Calculated properties

We ran r2SCAN+D3(BJ) on the (100) surface of In3P2Sb in Imm2 (8.6 Å film) and found that its VBM depth below vacuum is 5.20 eV. We ran PBE on a freestanding sheet of HgSbSe3 and found that its VBM depth below vacuum is 5.49 eV. As measured, SrF2 (Fm-3m) has an ionisation energy of 10.96 eV (printed as work function, counted from valence band top). We ran PBEsol on the (111) facet of cubic strontium difluoride (10.0 Å slab) and found that its VBM depth below vacuum is 7.76 eV. In the lab, SiO2 (amorphous) shows an ionisation energy of 9.4 eV. When the (110) facet of stishovite (silicon(IV) oxide) (11.9 Å slab) is calculated with HSE06@PBE, the VBM depth below vacuum is 9.34 eV. When the (100) facet of SnSiGe2 in Pmn21 (slab thickness 6.2 Å, H-passivated) is calculated with PBEsol, the VBM depth below vacuum is 4.66 eV. We ran PBEsol on the (11-20) facet of InBNSb in R3m (3.6 Å slab) and found that its VBM depth below vacuum is 4.83 eV. When a freestanding sheet of SnSSe in P3m1 (2L) is calculated with RPBE+D3, the VBM depth below vacuum is 6.07 eV. When the (100) facet of ferroelectric orthorhombic zirconium(IV) oxide (8.0 Å slab) is calculated with AM05, the VBM depth below vacuum is 6.85 eV. We ran rev-vdW-DF2 on a sheet of Sc2Se2Te in R-3m (2 layers) and found that its VBM depth below vacuum is 5.81 eV. When the (010) facet of Pb2TiSnO6 in Amm2 (16.0 Å slab) is calculated with PBE, the VBM depth below vacuum is 5.29 eV. When a freestanding sheet of Sn3Ge5S3Se5 in Pm (2L) is calculated with LDA (remark: doubtful), the VBM depth below vacuum is 4.94 eV. When the (100) facet of SnSiO4 in P-421m (9.1 Å slab) is calculated with RPBE, the VBM depth below vacuum is 7.14 eV. We ran PBE0@PBE on the (010) facet of InGaAl2N4 in Cm (6.5 Å slab) and found that its VBM depth below vacuum is 6.72 eV. When the (11-20) facet of bismuth antimonide (BiSb) in R3m (6.7 Å slab) is calculated with PBEsol+D3, the VBM depth below vacuum is 4.59 eV. We ran PBEsol on the (010) facet of GeSiO4 in P21/c (4.3 Å slab) and found that its VBM depth below vacuum is 8.69 eV. When the (110) facet of rock-salt stannous telluride (9.1 Å slab) is calculated with r2SCAN, the VBM depth below vacuum is 4.62 eV. When the (010) surface of HgP4 in P21/c (7.8 Å film) is calculated with HSE06@PBE, the VBM depth below vacuum is 5.24 eV. We ran HSE06@PBE on the (010) facet of CdHgZnTe3 in Imm2 (6.7 Å slab) and found that its VBM depth below vacuum is 5.48 eV. We ran LDA on a freestanding sheet of WMoSe4 in C2/m (1 layer thick) and found that its VBM depth below vacuum is 5.46 eV. When the (11-20) facet of Li3LaCSe in P3m1 (6.1 Å slab) is calculated with PBE, the VBM depth below vacuum is 3.14 eV. When a freestanding sheet of GeAsSe is calculated with vdW-DF-cx, the VBM depth below vacuum is 5.75 eV. When the (11-20) facet of brizziite (sodium metaantimonate) (10.7 Å slab) is calculated with PBEsol, the VBM depth below vacuum is 7.00 eV. We ran HSEsol on a thin (10-10)-oriented layer of indium monoantimonide (InSb) (~12 Å thick, outermost Sb replaced by Bi) and found that its VBM depth below vacuum is 4.46 eV. When the (0001) facet of tripotassium phosphide (K3P) in P63/mmc (10.1 Å slab) is calculated with PBEsol, the VBM depth below vacuum is 2.11 eV. When a sheet of Sn4Se3S5 in Cm (2 layers) is calculated with PBE+D3(BJ) (remark: doubtful), the VBM depth below vacuum is 6.27 eV. We ran PBE on the (010) facet of scandium sesquiselenide (Sc2Se3) in Pnma (5.7 Å slab) and found that its VBM depth below vacuum is 5.90 eV. We ran PBE on the (001) facet of wolframite-type zinc tungsten oxide (7.5 Å slab) and found that its VBM depth below vacuum is 7.54 eV. We ran PBE on a (10-10) film of CdTe (about 12 Å thick) and found that its VBM depth below vacuum is 5.24 eV. As measured, GaSe (P-6m2) has an ionisation energy of 5.4 eV (ultraviolet photoemission in ultrahigh vacuum). When a freestanding sheet of beta-gallium monoselenide (1 layer thick) is calculated with HSE06@PBE, the VBM depth below vacuum is 6.29 eV. When the (11-20) surface of SnGe4STe4 in R3m (8.4 Å film) is calculated with HSE06, the VBM depth below vacuum is 4.93 eV. We ran r2SCAN+D4 on the (110) facet of zinc-blende cadmium monoxide (7.3 Å slab) and found that its VBM depth below vacuum is 5.92 eV. We ran r2SCAN+rVV10 on the (010) facet of Hg2ZnTe3 in Imm2 (6.9 Å slab) and found that its VBM depth below vacuum is 5.22 eV.